DFT results

Ni2Cu3Al3 (P-6m2) was studied in EAM (force field), where its elastic constant C44 equals 15.93 GPa.

Within HSE06 hybrid DFT, ordered CdS0.5Se0.5 (No. 24) is found to have a calculated band gap of 1.76 eV.

As8Te9 (No. 166) was studied in LAK, where its density of states within about 0.4 eV of the Fermi level equals 0.162 states/eV per atom.

Cd2SrSb2 (No. 164) was studied in DFT-LDA, where its lowest optical phonon at the zone centre (negative if imaginary) equals 48.67 cm⁻¹.

cubic AlLaO3 (No. 221) (+0.8% [111] uniaxial strain) was studied in GGA-PBE, where its energy relative to the unstrained cell equals 0.753 meV/atom and its uniaxial stress, positive in tension equals 2.770 GPa.

MoZr3Se4Te4 (No. 156) (same cell size and shape as W3MoSe4Te4) was studied in GGA-PBE (remark: doubtful), where its density of states within about 0.4 eV of the Fermi level equals 0.587 states/eV per atom.

Ni3Pt (No. 12) (+1% [010] uniaxial strain) was studied in GGA-PBE, where its lattice constant a equals 8.563 Å, its lattice constant b equals 2.674 Å, its lattice constant c equals 8.787 Å, its density equals 12.54 g/cm³, its mean distance to the nearest neighbour equals 2.484 Å and its shortest distance from Ni to its first shell of neighbours equals 2.438 Å.

diamond-cubic Ge (Fd-3m) was studied in GGA-PBEsol, where its Poisson's ratio (Hill average) equals 0.219, its Vickers hardness (empirical estimate) equals 7.158 GPa, its longitudinal speed of sound in a polycrystal equals 5.010 km/s, its transverse speed of sound in a polycrystal equals 3.006 km/s and its elastic Debye temperature equals 348.2 K. When Ge (Fd-3m) is measured, the Poisson's ratio is 0.278 (diamond cubic, 125 to 375 K), the Knoop hardness is 7.65 GPa, the longitudinal speed of sound is 5.41 km/s, the transverse speed of sound is 3.1 km/s (293 K) and the Debye temperature is 370 K (diamond).

Within PBE+D3(BJ), β-BiI (No. 12) (remark: doubtful) is found to have a hole mass (harmonic mean over directions) of 0.629 m_e.

Cr3Te (No. 225) was studied in PW91 (remark: doubtful), where its volume equals 14.0 Å³ per atom.

Within r2SCAN meta-GGA, Ca3PF3 (No. 221) is found to have a hole mass (harmonic mean over directions) of 0.513 m_e.

NbTaS5 (No. 38) was studied in SevenNet-l3i5 (machine-learned potential) (remark: doubtful: it relaxed to a cell whose proportions differ from the given one's by over 8%), where its volume equals 25.3 Å³ per atom.

Within GGA-PBEsol, CaCu5-type Ni5La (under 8 GPa pressure) is found to have a density of states within about 0.2 eV of the Fermi level of 1.038 states/eV per atom, a spin polarisation near the Fermi level of -13.42 % and a largest spin moment on one atom of 0.296 μB.

InCd2AsO2 (No. 139) was studied in MACE-MPA-0 (machine-learned potential), where its energy of formation equals -0.66 eV per atom.

Within GGA-PBEsol, CrCu2O4 (No. 15) (remark: doubtful: it relaxed to a cell whose proportions differ from the given one's by over 8%) is found to have an energy of formation of -1.16 eV per atom.

beta-Mg2P2O7 (C2/m) (-0.8% biaxial strain in the (001) plane) was studied in PBE+D3(BJ) (remark: doubtful), where its hole mass (harmonic mean over directions) equals 2.216 m_e.

A sheet of WSe2 (+2% biaxial strain in its plane) was studied in GFN1-xTB (tight binding), where its energy relative to the unstrained cell equals 9.258 meV/atom and its mean in-plane stress, positive in tension equals 2.284 N/m.

A 2D sheet of Mo2ZrO8 (biaxial strain ε_∥ = +1%) was studied in r2SCAN meta-GGA, where its mean distance to the nearest neighbour equals 1.785 Å, its height between the outermost atoms equals 6.856 Å, its shortest distance from Mo to its first shell of neighbours equals 1.682 Å and its longest distance from Mo to its first shell of neighbours equals 1.803 Å.

Li2GeTeO6 (No. 146) (+1% isotropic strain within the (0001) plane) was studied in GGA-PBE, where its calculated smallest direct gap equals 1.788 eV. In the lab, unstrained Li2GeTeO6 (R3) shows a band gap of 4.65 eV (powder, diffuse reflectance).

Within HSE06@PBE, HfSiO4 (No. 166) (-0.75% isotropic strain within the (0001) plane) is found to have a calculated smallest direct gap of 6.335 eV.

Within PBE+D3(BJ), Ga2S3 (P-3m1) is found to have a shear modulus (Hill average) of 23.13 GPa, a Young's modulus (Hill average) of 59.36 GPa, an elastic constant C11 of 149.3 GPa, an elastic constant C12 of 49.99 GPa, an elastic constant C13 of 12.89 GPa and an elastic constant C33 of 44.74 GPa.

ordered Ge0.2Si0.8C (No. 82) was studied in GGA-PBEsol, where its hole mass (harmonic mean over directions) equals 0.467 m_e.

HgSr (No. 63) (same cell size and shape as SrPb) was studied in GGA-PBEsol, where its mean distance to the nearest neighbour equals 3.203 Å and its mean distance from the Hg site to its 9 nearest neighbours equals 3.422 Å.

TeSe3 (No. 123) was studied in PET-OMAD-S (machine-learned potential) (remark: without LO-TO splitting), where its top optical phonon equals 146 cm⁻¹.

A 2D sheet of GeSc2Te4 (biaxial strain ε_∥ = +2.4%) was studied in optB88-vdW (remark: doubtful), where its work function equals 5.04 eV.

gamma-Ni (-0.75% [110] uniaxial strain) was studied in EAM (force field), where its energy relative to the unstrained cell equals 0.429 meV/atom and its uniaxial stress, positive in tension equals -1.712 GPa.

ferroelectric LiNbO3 (R3c) (+0.75% biaxial strain in the (0001) plane) was studied in SCAN (remark: doubtful), where its mean electron mass equals 1.10 electron masses.

CoNiCuAl (I-4m2) was studied in SevenNet-l3i5 (machine-learned potential), where its elastic constant C44 equals 98.75 GPa, its Poisson's ratio (Hill average) equals 0.354, its longitudinal speed of sound in a polycrystal equals 6.128 km/s, its transverse speed of sound in a polycrystal equals 2.916 km/s and its elastic Debye temperature equals 431.8 K.

ordered Al0.75In0.25P (No. 215) was studied in GFN1-xTB (tight binding), where its lowest optical phonon at the zone centre (negative if imaginary) equals 79.02 cm⁻¹.

Within r2SCAN meta-GGA, Zr2CSi (Pmmn) is found to have a lattice constant a of 3.325 Å, a lattice constant b of 5.167 Å, a lattice constant c of 7.576 Å, a density of 5.677 g/cm³ and a mean distance to the nearest neighbour of 2.382 Å.

Sc5InYN7 (No. 8) (-2% isotropic strain within the (001) plane) was studied in GGA-PBEsol, where its lattice constant a equals 10.46 Å, its lattice constant b equals 3.159 Å, its lattice constant c equals 9.784 Å, its density equals 5.440 g/cm³, its mean distance to the nearest neighbour equals 2.206 Å and its shortest distance from Y to its first shell of neighbours equals 2.296 Å.

Nb2TiN3 (No. 71) (+1% [001] uniaxial strain) was studied in GGA-PBE, where its longest distance from Nb to its first shell of neighbours equals 2.236 Å and its mean transverse strain equals -0.305 %.